Simulation summary

L12 Fe3Ga by PBE -> cell volume per atom 12.3 Å³/atom; vs measured: volume = 12.67 Å³/atom (diffraction)
MoS (P63/mmc) by optB88-vdW -> cell volume per atom 14.9 Å³/atom
Hf2GeO6 (P-3m1) by PBEsol -> cell volume per atom 10.2 Å³/atom
In2N6Sc3Y (Cm) by MACE-MPA-0 (machine-learned potential) -> cell volume per atom 12.5 Å³/atom
AgAu2Ge (P-6m2) by PBEsol (remark: doubtful) -> cell volume per atom 19.3 Å³/atom
Ag2Ba2CSe (P-6m2) by PBEsol -> cell volume per atom 24.4 Å³/atom
SrAu2Se4 (I41/a) by LDA -> cell volume per atom 24.2 Å³/atom
RuS2 (Pnnm) by revPBE -> cell volume per atom 15.9 Å³/atom; vs measured: RuS2 (Pa-3): volume = 14.72 Å³/atom (diffraction)
spinel In2S4Zn by PBEsol -> cell volume per atom 21.1 Å³/atom; vs measured: volume = 21.21 Å³/atom (diffraction)
Hf3Si3W2 (P63/mcm) by MACE-MPA-0 (machine-learned potential) -> cell volume per atom 16.4 Å³/atom
CoF4In2 (I4/mmm) by PBEsol -> cell volume per atom 16.1 Å³/atom
O4SiTi (Cmmm) by PBEsol+U -> cell volume per atom 9.2 Å³/atom
ordered Pd2Ge0.5Si0.5 (P-6m2) by r2SCAN -> cell volume per atom 14.5 Å³/atom
dhcp Ag, ε_[1-100] = +1.5%, uniaxial by PBEsol -> cell volume per atom 16.7 Å³/atom; vs measured: unstrained Ag (P63/mmc): volume = 18.04 Å³/atom (diffraction)
CdHgSTe (P3m1), (0001) in-plane biaxial strain of -0.8% by PET-OMat-S+D3(BJ) (machine-learned potential) -> cell volume per atom 29.9 Å³/atom
VAs (P63/mmc) by PBE -> cell volume per atom 15.3 Å³/atom
SSeTeZn3 (P3m1) by RPBE -> cell volume per atom 25.2 Å³/atom
CdSiAsCl (P3m1) by rev-vdW-DF2 -> cell volume per atom 25.6 Å³/atom
MnW3 (R-3m) by PET-OMat-S (machine-learned potential) -> cell volume per atom 15.2 Å³/atom
hexagonal delafossite CuO2Sc by rigid-ion Morse (force field) -> cell volume per atom 12.7 Å³/atom; vs measured: volume = 12.79 Å³/atom (250 K, diffraction)
BaDyO6SrTa (F-43m) by PBE -> cell volume per atom 15.3 Å³/atom
Ba2LaNbO6 (C2/m) by PBEsol -> cell volume per atom 15.9 Å³/atom; vs measured: volume = 16.10 Å³/atom (diffraction)
stannite-type Cu2GeHgS4, (001) in-plane biaxial strain of +0.75% by PBEsol -> cell volume per atom 19.6 Å³/atom; vs measured: unstrained Cu2GeHgS4 (I-42m): volume = 19.84 Å³/atom (diffraction)
GaPbPt6 (P4/mmm), (100) in-plane biaxial strain of +0.5% by r2SCAN -> cell volume per atom 16.2 Å³/atom